First-principles data

crystal & symmetry & system & theory & remark & calculated least direct gap [eV] & experiment \\
\hline
tetragonal AgInS$_{2}$ & - & r2SCAN-optimized structure & r2SCAN0 & - & 2.37 & band gap 1.9 eV (chalcopyrite, direct, at unspecified low temperature, electroreflectance) \\
Ba$_{3}$GeS$_{5}$ & Pnma & - & r²SCAN & - & 2.57 & band gap 3.0 eV (orthorhombic, single crystal) \\
CaV2O6 & C2/m & - & B3LYP & it relaxed far from the starting structure & 4.80 & - \\
Rb$_{3}$Ti$_{3}$O(PO$_{4}$)$_{3}$(P$_{2}$O$_{7}$) & Pca2$_{1}$ & - & r²SCAN & - & 3.11 & band gap 3.54 eV (orthorhombic, UV-Vis diffuse reflectance) \\
Ce2O3 & P-3m1 & - & r2SCAN0 & - & 4.11 & band gap 2.4 eV \\
Ba4B11O20F & Cmc21 & - & HSEsol & - & 6.70 & - \\
SbF3 & Ama2 & - & rVV10 & - & 4.65 & - \\
alpha-SrTa$_{2}$O$_{6}$ & - & r2SCAN-optimized structure & PBE0 & - & 5.62 & band gap 4.4 eV (orthorhombic) \\
chalcopyrite CuGaS$_{2}$ & - & r2SCAN-optimized structure & an optimally tuned hybrid with spin-orbit coupling & - & 2.34 & band gap 2.38 eV (chalcopyrite, 298 K) \\
LiSrAl$_{3}$N$_{4}$ & P-1 & r2SCAN-optimized structure & G₀W₀@HSE06 & - & 5.43 & - \\
In$_{6}$S$_{7}$ & P2$_{1}$/m & r2SCAN-optimized structure & TASK & - & 0.92 & band gap 0.64 eV (single crystal, electrical conductivity and Hall coefficient against temperature) \\
Cs$_{2}$SnP$_{2}$Se$_{6}$ & P2$_{1}$/c & - & optB86b-vdW & - & 1.63 & band gap 2.06 eV (monoclinic) \\